Al₅As₂N₂P (space group R3m); PET-OMAD-S (machine-learned potential); G_Hill 33.43 GPa; Young's modulus E in the Hill approximation 89.57 GPa; C11 123.9 GPa; C12 72.12 GPa; C13 61.57 GPa; C33 218.4 GPa
BaSrHfSnO6 (space group Pmmm), +1.6% uniaxial strain along [010], other dimensions held; r2SCAN+SOC; energy difference ΔE with respect to the unstrained lattice 3.308 meV atom⁻¹; uniaxial normal stress (compression negative) 4.675 GPa
LiO₂Ti (space group P4/mmm); DFT-PBEsol; atomic volume 8.5 A^3/atom
O₅VW (space group Pmc2₁); DFT-PBEsol; average DOS within approximately ±0.4 eV of the Fermi level 0.338 states/eV per atom
CO₄Si (space group C222₁), -1.2% uniaxial strain along [001]; PBE+D3; m_e* 0.57 m_e
Cd₅Hg₃Te₈ (space group Pm), +3% biaxial strain in the (010) plane; DFT (LDA); atomic volume 34.4 A^3/atom
As₂Cl₂InTa (space group Pm), -1.6% biaxial strain in the (001) plane; PBE+D3(BJ); longest As–neighbour distance in the first coordination sphere 2.668 Å; out-of-plane strain ε_⊥ for the (001) orientation 0.690 %
TaNbN2 (space group Pmm2), +4.5% shear strain between [100] and [001]; DFT-PBE; average DOS within approximately ±0.2 eV of the Fermi level 0.068 states/eV per atom; energy difference ΔE with respect to the unstrained lattice 15.69 meV atom⁻¹; τ 10.14 GPa
molybdenum diselenide (MoSe₂), ultrathin sheet, +2% biaxial strain in its plane; PBE0@PBE; theoretical VBM–CBM gap 2.64 eV
MgSnS2 (space group P4/nmm), at 6 GPa; DFT (LDA) (remark: doubtful: the gap is so narrow that the bands may be inverted); m_e* 0.35 m_e
CoGePdSi (space group P2₁); DFT-PBE; atomic volume 13.9 A^3/atom
CoNi₂Si₃Zr₃ (space group P3m1), -3% biaxial strain in the (0001) plane; DFT-PBE; average DOS within approximately ±0.2 eV of the Fermi level 0.503 states/eV per atom; energy difference ΔE with respect to the unstrained lattice 16.43 meV atom⁻¹; average in-plane stress (tensile positive) -5.013 GPa
C40 VSi2 (space group P6222), +3% biaxial strain in the (0001) plane, other dimensions held; DFT-PBE; average DOS within approximately ±0.2 eV of the Fermi level 0.567 states/eV per atom
4H-Cu (space group P63/mmc); DFT-r2SCAN; average DOS within approximately ±0.2 eV of the Fermi level 0.292 states/eV per atom; Fermi-surface average of v_F 10.31 10⁵ m/s
In₄S₃Se₃ (space group P2/m), +3% biaxial strain in the (001) plane, other dimensions held; optB88-vdW; theoretical lowest direct band-gap energy E_dir 0.277 eV
Al₂InN₆Sc₃ (space group P31m), on the lattice of Ga3Al2InN6; r2SCANh; theoretical lowest direct band-gap energy E_dir 4.394 eV
CoPt2NiSi4 (space group Pm), at 1.5 GPa; MACE-MPA-0 (machine-learned potential); atomic volume 13.4 A^3/atom
C₄Sn₃Zr (space group P4̄3m); DFT-PBEsol (remark: without LO-TO splitting); highest phonon wavenumber at q = 0 (without LO–TO splitting) 692 cm-1
hcp cobalt, started as hcp; MEAM (force field); atomic volume 11.1 A^3/atom; vs lab value: volume = 11.08 Å³/atom (diffraction)
NbNi₃ (space group I4/mmm), at 6 GPa; DFT-PBEsol; atomic volume 11.6 A^3/atom; vs lab value: NbNi3 (I4/mmm) at ambient pressure: volume = 12.14 Å³/atom (diffraction)
Cd₂STe (space group P3m1), +3% biaxial strain in the (0001) plane; B3LYP; theoretical lowest direct band-gap energy E_dir 1.185 eV
IrNiGeSi (space group Pmn21); SevenNet-l3i5 (machine-learned potential); lowest q = 0 optical phonon frequency ν_opt (minus sign if imaginary) 76.72 cm-1
Ag₃Pt (space group P2/m), on the lattice of PtCu3; optB88-vdW; average DOS within approximately ±0.2 eV of the Fermi level 0.274 states/eV per atom; Fermi-surface average of v_F 9.233 10⁵ m/s
SnGe (space group I-4m2); DFT-r2SCAN; atomic volume 23.0 A^3/atom
Br₆Cs₂GePb (space group P4/mmm); HSE03; theoretical VBM–CBM gap 1.55 eV
stishovite (silica); DFT-PBEsol (remark: without LO-TO splitting); highest phonon wavenumber at q = 0 (without LO–TO splitting) 926 cm-1; vs lab value: highest zone-centre phonon = 967 cm⁻¹ (rutile (stishovite), Raman scattering)
Ag₂CoCu₂ (space group R3m); MACE-MPA-0 (machine-learned potential); ΔH_f 0.24 eV per atom
Bi₄Ca₂MnSc (space group P4̄m2); RPBE; ΔH_f -0.47 eV per atom
zinc-blende SiGe (space group F-43m); DFT-r2SCAN; bulk modulus B_0 85 GPa
Cu₂MgO₄Ti (space group C2/m), +3% biaxial strain in the (100) plane, other dimensions held; DFT-PBE; m_e* 1.03 m_e
Hf₂Se₈TaZr (space group P2/m), +1% uniaxial strain along [010], other dimensions held; PBE+D3(BJ) (remark: doubtful); average DOS within approximately ±0.4 eV of the Fermi level 0.271 states/eV per atom
MgZr2O5 (space group Cmcm); MACE-MPA-0 (machine-learned potential); G_Hill 53.40 GPa; Young's modulus E in the Hill approximation 140.6 GPa; polycrystalline Poisson's ratio ν (Hill average) 0.316; aggregate compressional wave velocity V_P 6.848 km/s; isotropic aggregate V_S 3.550 km/s; Debye temperature derived from elastic moduli 490.3 K